Calculated properties

| Formula | Space group | System | Functional | Volume [Å³/atom] | lab value |
|---|---|---|---|---|---|
| Pt2TiS3Se3 | Cm | - | rVV10 | 21.2 | - |
| RbSbO2 | C2/c | - | r2SCAN+D4 | 20.6 | - |
| Co2MgB2 | I4/mmm | - | r2SCAN | 9.6 | - |
| B6As3PSb2 | P1 | - | r2SCAN | 14.7 | - |
| SnIn2BeAs2P2 | C2 | under 2 GPa | PBEsol | 22.9 | - |
| hafnium disulfide | R-3m | - | r2SCAN+D3(BJ)+SOC | 22.8 | - |
| Al5P2AsSb2 | R3m | - | optB88-vdW | 24.8 | - |
| Nb2SrSe6 | C2/m | - | r2SCAN | 29.6 | - |
| GdPd2In | Immm | - | HISS | 19.8 | GdPd2In (Fm-3m): volume = 19.27 Å³/atom (diffraction) |
| Zr2HfS3Te3 | Cm | - | vdW-DF3-opt1 | 26.1 | - |
| SnRhZrLi | F-43m | (001) plane strained biaxially by -2.25% | SevenNet-l3i5 (machine-learned potential) | 16.9 | - |
| Nb2Ca3O8 | C2/m | - | r2SCAN0 | 14.4 | - |
| LiScO2 | R-3m | - | OFR2 | 12.4 | - |
| SnGa2ZnN4 | Pmm2 | - | PBEsol | 12.4 | - |
| ZrRaO3 | Pm-3m | - | r2SCAN | 15.3 | - |
| Z-phase TaCrN | P4/nmm | -0.5% biaxial strain in the (100) plane | rev-vdW-DF2 | 11.0 | - |
| barium hexafluorotitanate | Fm-3m | - | revTPSS | 22.6 | - |
| CoFe2Ge | P4/mmm | - | PBEsol | 11.3 | - |
| NaCl-type indium arsenide | - | uniaxially strained by -4.5% along [110] | GFN1-xTB (tight binding) | 19.4 | unstrained InAs (F-43m): volume = 27.79 Å³/atom (diffraction) |
| Ru7Ir | Fm-3m | - | PET-MAD-S 1.6 (machine-learned potential) | 13.7 | - |
| Cd3BeTe4 | I-42m | - | vdW-DF3-opt1 | 31.1 | - |
| Sn2Pb2SSe3 | Pmm2 | uniaxially strained by +0.75% along [010] | r2SCAN | 28.2 | - |
| ZnBaGe | Cmcm | - | LDA | 25.9 | ZnBaGe (P63/mmc): volume = 27.68 Å³/atom (diffraction) |
| aluminum arsenate | I-4 | (001) plane strained biaxially by +2% | CHGNet 0.3.0 (machine-learned potential) | 17.3 | unstrained AlAsO4 (P3121): volume = 13.68 Å³/atom (diffraction) |